1. B2 Ba1 O6 Rh1 (R3̄, no. 148): r2SCAN (remark: without LO-TO splitting) top zone-centre optical mode 1242 cm-1
2. Mg3MoN4 (C2/m): r2SCAN (remark: without LO-TO splitting) top zone-centre optical mode 887 cm-1
3. Fe2 O12 Se4 Sr1 (P2/m, no. 10): r2SCAN+U (remark: without LO-TO splitting) top zone-centre optical mode 879 cm-1
4. Bi₂MgRuO₆ (bismuth magnesium ruthenium oxide) (P2₁/c, no. 14): r2SCAN (remark: without LO-TO splitting) top zone-centre optical mode 646 cm-1
5. Y2Mo3O12 (P-421m): r2SCAN (remark: without LO-TO splitting) top zone-centre optical mode 997 cm-1
6. Ag₂Mn₂TaS₆ (silver manganese tantalum sulfide) (C2/m, no. 12): r2SCAN (remark: has imaginary modes; without LO-TO splitting) top zone-centre optical mode 375 cm-1
7. SrPd2Si2 (I4/mmm): r2SCAN (remark: without LO-TO splitting) top zone-centre optical mode 293 cm-1
8. Mg₂ScCr₃S₈ (magnesium scandium chromium sulfide) (R3̄m, no. 166): r2SCAN (remark: without LO-TO splitting) top zone-centre optical mode 382 cm-1
9. Cu1 O8 P2 Te1 (P2₁/m, no. 11): r2SCAN (remark: has imaginary modes; without LO-TO splitting) top zone-centre optical mode 1218 cm-1
10. monostrontium ruthenate (Cm, no. 8): r2SCAN (remark: has imaginary modes; without LO-TO splitting) top zone-centre optical mode 660 cm-1
11. C1 N3 Ta4 (Pm3̄m, no. 221): r2SCAN (remark: has imaginary modes; without LO-TO splitting) top zone-centre optical mode 585 cm-1
12. ordered Sn₀.₅Si₀.₅Se₂ (P4̄2c, no. 112): r2SCAN+rVV10 (remark: without LO-TO splitting) top zone-centre optical mode 465 cm-1
13. ν-europium orthoborate: PBEsol+U (remark: without LO-TO splitting) top zone-centre optical mode 1328 cm-1
14. manganese thiochromite (C2/m, no. 12): r2SCAN (remark: without LO-TO splitting) top zone-centre optical mode 367 cm-1
15. B2 Bi1 O6 Sr1 (C2/c, no. 15): r2SCAN (remark: has imaginary modes; without LO-TO splitting) top zone-centre optical mode 1288 cm-1
16. Lu(SeO3)Cl (Pnma): r2SCAN (remark: without LO-TO splitting) top zone-centre optical mode 878 cm-1
17. C₄H₇ClN₂Na₂O₄S (Imma, no. 74): r2SCAN+rVV10 (remark: without LO-TO splitting) top zone-centre optical mode 3574 cm-1
18. BaCoV₂O₈ (barium cobalt vanadium oxide) (P3̄, no. 147): r2SCAN+U (remark: without LO-TO splitting) top zone-centre optical mode 939 cm-1
19. CdGeO3 ilmenite (R-3): r2SCAN (remark: without LO-TO splitting) top zone-centre optical mode 704 cm-1
20. platinum diphosphide (Pnnm, no. 58): r2SCAN (remark: without LO-TO splitting) top zone-centre optical mode 502 cm-1
21. HfTaVO₆ (hafnium tantalum vanadium oxide) (P4₂nm, no. 102): r2SCAN+U (remark: without LO-TO splitting) top zone-centre optical mode 838 cm-1
22. Cl4 O2 Pu1 Rb2 (C2/m, no. 12): r2SCAN+rVV10 (remark: without LO-TO splitting) top zone-centre optical mode 947 cm-1
23. 2H-copper indium oxide: r2SCAN (remark: without LO-TO splitting) top zone-centre optical mode 723 cm-1; vs measured: CuInO2 (3-layer polytype, R-3m): highest zone-centre phonon = 678 cm⁻¹ (powder, Raman)
24. SrAu2F12 (P-4m2): r2SCAN+rVV10 (remark: has imaginary modes; without LO-TO splitting) top zone-centre optical mode 655 cm-1
25. 6R-calcium disilicide (R3̄m, no. 166): r2SCAN (remark: without LO-TO splitting) top zone-centre optical mode 449 cm-1; vs measured: highest zone-centre phonon = 415 cm⁻¹ (layered Zintl phase, powder, Raman spectroscopy)
26. Ga2 Mg1 N4 Si1 (I4̄2m, no. 121): r2SCAN (remark: without LO-TO splitting) top zone-centre optical mode 808 cm-1
27. zirconium digermanide (Cmcm, no. 63): r2SCAN (remark: without LO-TO splitting) top zone-centre optical mode 253 cm-1
28. Sc₂GaVO₆ (scandium gallium vanadium oxide) (R3, no. 146): r2SCAN+U (remark: without LO-TO splitting) top zone-centre optical mode 668 cm-1
29. TiFeSb (titanium iron antimonide) (F4̄3m, no. 216): r2SCAN (remark: without LO-TO splitting) top zone-centre optical mode 261 cm-1
30. RbPaS3 (Pm-3m): r2SCAN+rVV10 (remark: has imaginary modes; without LO-TO splitting) top zone-centre optical mode 291 cm-1
31. In7S10 (R32): r2SCAN+rVV10 (remark: without LO-TO splitting) top zone-centre optical mode 373 cm-1
32. Tl2PbHfS4 (C2/c): r2SCAN+rVV10 (remark: without LO-TO splitting) top zone-centre optical mode 325 cm-1